Computed values

According to DFT (PBEsol), titanium aluminide (TiAl) (#164) has a room-temperature resistivity of 44.3 micro-ohm cm. As measured, TiAl (P4/mmm) has a resistivity of 31 μΩ cm (295 K).

According to PET-OMAD-S (machine-learned potential), InAuLi2 (#216) has a bulk modulus B_0 of 61 GPa.

According to DFT (r2SCAN), Al2LaGe2 (#164) ([0001] axis strained uniaxially by -2%) has a V/N of 22.4 Å³/atom. Measurements on unstrained Al2LaGe2 (P-3m1) find a volume of 22.43 Å³/atom (diffraction).

According to PET-MAD-S 1.6 (machine-learned potential), ScCaSiH (#187) (remark: without LO-TO splitting) has a highest Γ-point phonon frequency of 998 cm⁻¹.